Rh2CoBi intermetallic (I4/mmm), spiral magnetic structure, 120° turn angle; HSE06 (remark: doubtful); energy relative to the state initialized with parallel spins 85.29 meV per Co atom
C14H16N2O6 (P-1), at 8 GPa; r2SCAN+D3(BJ) (remark: without LO-TO splitting); top zone-centre optical mode 3670 cm⁻¹
Sr2PtAuIn12 (I4/mmm); HSE06; average volume per atom 26.5 A^3/atom
gold trichloride (P21/c), at 1 GPa; MGGAC; calculated lowest direct bandgap 1.780 eV
MgBeZn2Se4 (magnesium beryllium zinc selenide) (I-42m); HSE06; E_form -1.01 eV atom⁻¹
C4H5N3Se5 (P-1); r2SCAN+D3(BJ); minimum optical phonon frequency ω_min at the Γ point (imaginary modes negative) 22.44 cm⁻¹
Sr2LaFe3O9 (strontium lanthanum iron oxide) (P-3m1); PBEsol; average volume per atom 11.0 A^3/atom
Ta8Co intermetallic (I4/mmm), (001) in-plane biaxial strain of -3%, no out-of-plane cell relaxation; r2SCAN (remark: doubtful); energy relative to the unstrained structure 48.31 meV atom⁻¹
Pb3Nb2TiO9 (lead niobium titanium oxide) (P-3m1); HISS; density of electronic states g(E) within roughly 0.4 eV on either side of the Fermi level 0.262 states/eV per atom
TiV2CrN4 (R3m); PBEsol+DMFT; highest long-lived on-site d-electron moment in the paramagnetic (PM) phase 2.165 μB; maximum short-time (τ = 0) d-shell moment 2.601 μB
NbMo2O6 (P42/mnm), +3% biaxial strain in the (100) plane, other dimensions held; r2SCAN; mean nearest-neighbour (NN) spacing 2.003 Å; smallest first-neighbour distance of oxygen 1.979 Å; first-shell O bond distance (max.) 2.179 Å
AsFSe (P63mc); WC (remark: without LO-TO splitting); top zone-centre optical mode 325 cm⁻¹
GaO2SbSe (P4mm), (001) in-plane biaxial strain of +1.5%, no out-of-plane cell relaxation; r2SCAN0; calculated lowest direct bandgap 3.366 eV; median of the optical transition energies 6.557 eV
Cu3GaTe4 (copper gallium telluride) (I-42m); r2SCAN; average volume per atom 26.0 A^3/atom
ZrCl2 (Fmm2); optB88-vdW; average volume per atom 21.8 A^3/atom [observed: ZrCl2 (R3m): volume = 21.33 Å³/atom (diffraction)]
MgPbSSe (R3m); PET-OMat-S (machine-learned potential); C44 35.08 GPa; Poisson's ratio (Voigt–Reuss–Hill average) 0.276; isotropic aggregate V_P 3.984 km/s; transverse elastic wave velocity in the polycrystal 2.216 km/s; Debye characteristic temperature from elastic data 255.3 K